Calculated properties

| Crystal | Symmetry | Case | Theory | Remark | Result | measured |
|---|---|---|---|---|---|---|
| HfZrO4 | C2/m | - | r²SCAN | - | shortest distance between zirconium and a neighbouring atom 2.063 Å | - |
| ScHO2 | P21/m | - | rev-vdW-DF2 | - | ΔE (vs. R-3m phase) -21.80 meV per atom | - |
| Ge2PBr | - | two-dimensional (2D) nanosheet, under an in-plane biaxial strain of +2% | PBE+D2 | - | conduction-band effective mass 0.18 m_e | - |
| AuVOSe | #25 | constrained to the AgVOSe lattice | PBEsol | - | net spin moment 0.35 μ_B/atom | - |
| B2NP | #187 | - | PET-OMAD-S (machine-learned potential) | doubtful: it includes the strain energy of another functional's geometry | enthalpy of formation 0.15 eV/atom | - |
| Pt2Ge | P63/mmc | - | PBE | - | crystallographic density Dx 16.01 g cm⁻³; nearest-neighbor distance averaged over all atoms 2.594 Å; lattice parameter along the a axis 4.235 Å; cell parameter along the c axis 6.179 Å; average distance from the Pt site to its first coordination shell 2.870 Å | - |
| CoBrCl | - | two-dimensional (2D) nanosheet | PBEsol | - | lowest optical phonon frequency at Γ (imaginary shown as negative) -82.22 cm^-1 | - |
| 4H-Ge | - | ε_biax = +3% in the (0001) plane | PBEsol | - | volume per atom 24.1 Å^3/atom | unstrained Ge (Fd-3m): volume = 22.64 Å³/atom (298 K, diffraction) |
| Rb2Hf2O5 | #123 | - | SevenNet-l3i5 (machine-learned potential) | - | incompressibility 90 GPa | - |
| Li2HfMoO6 | #5 | ε_biax = -2.4% in the (010) plane | PBE0@PBE | - | calculated smallest valence-to-conduction band gap at the same k-point 5.145 eV | - |
| BaSrHf2O6 | #123 | under uniaxial strain of -0.8% in the [100] direction | CHGNet 0.3.0+D3(BJ) (machine-learned potential) | - | volume per atom 14.3 Å^3/atom | - |
| GaAl2N3 | #156 | - | PBEsol | - | lattice parameter along the a axis 3.124 Å; cell parameter along the c axis 7.650 Å; crystallographic density Dx 4.256 g cm⁻³; nearest-neighbor distance averaged over all atoms 1.901 Å; minimum distance from N to its nearest neighbors 1.887 Å; maximum first-shell N–neighbour separation r_max 1.955 Å | - |
| GdPtTl | #62 | - | PBE+U | - | maximum site-projected spin moment 6.940 Bohr magnetons | - |
| MoWCo6 | P-6m2 | - | EAM (force field) | without LO-TO splitting | top zone-centre optical mode 293 cm^-1 | - |
| CdMnSeTe | #160 | alternating spin-up and spin-down (10-11) planes | PBEsol | - | maximum site-projected spin moment 4.155 Bohr magnetons; energy difference ΔE with respect to the ferromagnetically initialised state -102.1 meV per Mn atom | - |
| Sc2InN3 | #139 | ε_biax = -1% in the (001) plane | PBE | - | ΔE vs. the undeformed cell 2.916 meV per atom; ⟨σ∥⟩ (tension positive) -3.777 GPa | - |
| hcp Ir | #194 | at a pressure of 15 GPa | TPSS | doubtful | mean Fermi velocity ⟨vF⟩ 5.544 10⁵ m/s | - |
| O3-KCrS2 | - | ε_biax = -2.4% in the (0001) plane | r²SCAN | - | volume per atom 19.7 Å^3/atom | unstrained KCrS2 (R-3m): volume = 19.99 Å³/atom (diffraction) |
| Na2TaNbO6 | #123 | - | HSE06@PBE | - | calculated band-gap energy 3.59 eV | - |
| PbSnSe2 | R-3m | +3.6% uniaxial strain along [11-20] | HSE03+SOC | - | calculated band-gap energy 0.00 eV | - |
| Ca2TiSnO6 | #123 | at a pressure of 12 GPa | WC | - | calculated smallest valence-to-conduction band gap at the same k-point 2.546 eV | - |
| LiF | #225 | at a pressure of 2.5 GPa | WC | - | volume per atom 8.1 Å^3/atom | LiF (Fm-3m) at ambient pressure: volume = 8.17 Å³/atom (diffraction) |
| HfZrMo4 | #216 | - | PBE | - | volume per atom 18.2 Å^3/atom | - |
| FePb2TaO6 | Fm-3m | -3% uniaxial strain along [001], other dimensions held | PBE | not the ground state | maximum site-projected spin moment 3.984 Bohr magnetons; ΔE vs. the undeformed cell 10.32 meV per atom; σ (uniaxial, tension positive) -8.268 GPa | unstrained FePb2TaO6 (alloy, R3m): ordered moment = 3.08 μB (for Fe, 10 K, neutron powder diffraction) |
| CdHgZn2S4 | P3m1 | +2% biaxial strain in the (10-10) plane | PBEsol | - | calculated smallest valence-to-conduction band gap at the same k-point 0.549 eV | - |
| Ga5AlP6 | #8 | +2% equibiaxial strain in (001), other strain components zero | PET-OMAD-S+D3(BJ) (machine-learned potential) | - | ΔE vs. the undeformed cell 9.798 meV per atom; ⟨σ∥⟩ (tension positive) 3.828 GPa | - |
| TiSiO4 | #3 | under uniaxial strain of +1.6% in the [010] direction, other dimensions fixed | HSE06 | - | calculated band-gap energy 5.73 eV | - |
| Na2CaOF2 | #123 | +1% equibiaxial strain in (001), other strain components zero | PBEsol | - | lowest optical phonon frequency at Γ (imaginary shown as negative) 107.9 cm^-1; average high-frequency dielectric constant 2.298; n_avg (long-wavelength limit, mean over directions) 1.516; birefringence (ne − no) 0.053 | - |
| HfO2 | P42/mnm | on the lattice of VO2 | PBE | - | lowest optical phonon frequency at Γ (imaginary shown as negative) -266.5 cm^-1 | - |
| KLaSn2O6 | #225 | - | LDA+U | - | incompressibility 179 GPa | - |
| BiNbSe2Te2 | #187 | - | PW91 | doubtful: it includes the strain energy of another functional's geometry | enthalpy of formation -0.31 eV/atom | - |
| Bi2O2Se | I4/mmm | - | PET-MAD-S 1.6 (machine-learned potential) | - | volume per atom 18.6 Å^3/atom | volume = 18.49 Å³/atom (diffraction) |